Calculated properties

crystal; space group; system; experiment; theory; calculated band gap [eV]
SnGeS2; Pmc21; -; -; HSE06; 0.47
silicon(IV) oxide; I4_1/amd; -; SiO2 (phase not stated): band gap 9.0 eV (indirect); r2SCAN; 6.53
Li7N2Br; R-3m; start: r²SCAN; -; GW (G₀W₀@r2SCAN); 2.93
delta-YPS; Pnma; -; -; HSE06; 7.02
Rb2TlVO4; Imm2; -; -; HSE06; 4.52
defect chalcopyrite HgGa2Te4; I-4; -; -; r2SCAN+rVV10; 1.15
potassium hexachlorohafnate(IV); I4/m; -; -; r2SCAN+rVV10; 4.61
Zr3O4S2; I4/mmm; -; -; HSE06; 2.48
Pt3P4S4; R3; -; -; HSE06; 0.15
YRh2Pb; Fm-3m; -; -; PBEsol; 0.00
PbZrF6; P-6; -; -; HSE06; 6.16
Na2SnSiS4; I-42m; -; -; HSE06; 2.72
cesium monoantimonide; P4_1; -; CsSb (P212121): band gap 0.8 eV; HSEsol; 1.08
KSiBO4; P-6; -; -; HSE06; 6.96
Pt5Te2Cl8; C2/m; -; -; HSE06; 2.06
K2PdI2Br4; Imm2; -; -; r2SCAN; 0.16
magnesium scandium selenide spinel; -; -; band gap 2.3 eV (powder, optical absorption); HSE06; 2.03
orthorhombic zinc tin nitride; Pna2_1; -; -; DD-RSH-CAM with spin-orbit coupling; 1.52
CsK5O2I2; Cmmm; -; -; r2SCAN; 1.28
wurtzite AlN; P63mc; -; band gap 6.2 eV (wurtzite, 300 K, direct); DD-r2SCANH; 6.65
BaTiSeS2; C222_1; -; -; HSE06; 0.48
tungstia; P2_12_12_1; -; WO3 (phase not stated): band gap 2.7 eV (indirect, approximate); r2SCAN+D4; 2.29
WCoB; Pnma; -; -; HSE06; 0.00
MnCrO2(OH)2; P1; -; -; r2SCAN+U; 1.43